Calculated properties

Mg13NbV6F40 (space group Pmmm) | r²SCAN+U | theoretical least direct gap 1.54 eV | theoretical band gap with spin-orbit coupling 1.54 eV
Na2Tl5Ag3Mg2Hg2S14 (space group P21, #4) | r2SCAN meta-GGA | formation energy -0.55 eV per atom
Sr6PbGeO2 (space group Fm-3m, #225) | r2SCAN meta-GGA | density 5.22 g/cm³ | energy above competing phases 13 meV/atom | cohesive energy 3.93 eV/atom
dicopper trioxide (space group Fdd2, #43) | r2SCAN meta-GGA | volume 9.8 Å³ per atom
ThPtSi (space group F-43m, #216), NSP calculation | r2SCAN meta-GGA | theoretical least direct gap 0.97 eV
yttrium tungstate (space group C2/c, #15) | r²SCAN+U | theoretical band gap 4.27 eV
Sr2Pd2Pt (013) (space group Immm, #71) | r2SCAN meta-GGA | surface energy 0.94 J/m²
HfTiW2C4 (space group P63mc, #186) | r2SCAN meta-GGA | density 12.42 g/cm³ | energy above competing phases 45 meV/atom | cohesive energy 7.76 eV/atom | states at Fermi level 0.10 per eV per atom
Mg4HgS5 (space group I-4, #82) | r2SCAN meta-GGA | net magnetic moment 0.00 μB per atom
nickel stannate (space group Pna21, #33) | HSE06 hybrid DFT | theoretical band gap 2.86 eV
rhombohedral boron nitride | r²SCAN+D4 | shear modulus 101 GPa | Young's modulus 244 GPa [experiment: BN (zincblende, F-43m): shear modulus 410 GPa (ceramic, resonance ultrasound spectroscopy with micromechanics correction); BN (α, P63/mmc): Young's modulus 33.73 GPa (ceramic, 298 K, hot-pressed, perpendicular to pressing direction)]
NiIr3Si2 (113) (space group P-4m2, #115), NSP calculation | r2SCAN meta-GGA | work function 5.10 eV
CoAlO3 (space group R-3, #148) | HSE06 hybrid DFT | theoretical least direct gap 4.54 eV | density 5.26 g/cm³ | energy above competing phases 65 meV/atom
GdAlO3 (space group Ia-3) | HSE06 hybrid DFT | theoretical band gap 5.50 eV [experiment: GdAlO3 (Pnma): optical gap 7.08 eV (host exciton energy)]
La23GdCu7MnO48 (space group Cm, #8) | r²SCAN+U | formation energy -3.06 eV per atom
hexagonal perovskite barium nickelate (10-10), NSP calculation | r²SCAN+U | surface energy 0.69 J/m²
SrTe2O7 (space group Imma) | r2SCAN meta-GGA | shear modulus 81 GPa | Young's modulus 194 GPa
V5Mn4FeCu2 (001) (space group Pmma, #51), slab: large | RPBE | adsorption energy of H by RPBE -0.18 eV | adsorption energy of S by RPBE -1.11 eV | adsorption energy of H less that of S by RPBE 0.93 eV
La3Th2Si3C (space group P63/mcm), (10-11) surface | r2SCAN meta-GGA | surface energy 1.03 J/m²
tungsten semicarbide (space group Pnnm, #58) | r2SCAN meta-GGA | net magnetic moment 0.00 μB per atom
Sr3SiO5 (space group P4/ncc) | r²SCAN+rVV10 | shear modulus 55 GPa | Young's modulus 131 GPa
MnTiW4Se12 (space group P-6) | r2SCAN meta-GGA | shear modulus 22 GPa | Young's modulus 55 GPa
RbSc22C17 (space group P-1, #2) | r2SCAN meta-GGA | bulk modulus 111 GPa
MnFeCo2 (space group P4/nmm, #129) | r2SCAN meta-GGA | spin polarisation of the current, negative for the minority spin 0.00 % | lowest plasma frequency of any direction 0.49 eV | highest plasma frequency of any direction 4.52 eV | resistivity times mean free path 16.9 10⁻¹⁶ Ω m² | resistivity times mean free path, along the best axis 11.4 10⁻¹⁶ Ω m² | resistivity times mean free path, along the worst axis 718.2 10⁻¹⁶ Ω m²
Nb2SbSe2 (space group P21/m, #11) | r²SCAN+rVV10 | net magnetic moment 0.00 μB per atom
In8W7Se15S7 (space group R3, #146) | r²SCANh | volume 26.2 Å³ per atom
Na3AuRu4O12 (space group R3, #146) | r2SCAN meta-GGA | theoretical band gap 0.44 eV
SrCu7Mn4AlGe3Se16 (space group P1, #1) | HSE06 hybrid DFT | theoretical band gap 1.38 eV
LiGdH2O (space group Pnma) | r2SCAN meta-GGA | largest atomic moment 6.83 μB | magnetisation 0.00 T | lead of parallel spins over the best other order -4 meV per magnetic atom
Fe3PtB (space group Pm-3m, #221) | r2SCAN meta-GGA | formation energy 0.04 eV per atom
Al2S3 (space group R-3c) | HSE06 hybrid DFT | theoretical least direct gap 3.72 eV | density 2.91 g/cm³ | energy above competing phases 37 meV/atom [experiment: density 2.36 g/cm³ (γ); Al2S3 (α, P61): band gap 4.1 eV (300 K)]
Mg5TeSe4 (space group R-3m) | r2SCAN meta-GGA | volume 21.6 Å³ per atom